spinel Cr2CdSe4 in Fd-3m, cubic
functional: r2SCAN+rVV10
net moment: 0.9 μB per atom
experimental value: saturation moment per atom = 0.8543 μB (magnetometry)

2H-SnS2 in P-3m1
functional: r2SCAN+rVV10
remark: of the electrons alone, at long wavelengths
refractive index: 2.60
birefringence: 0.452
experimental value: refractive index = 2.85 (at 589 nm, middle principal value), size of the birefringence = 0.69 (CdI2 type, single crystal, at 690 nm)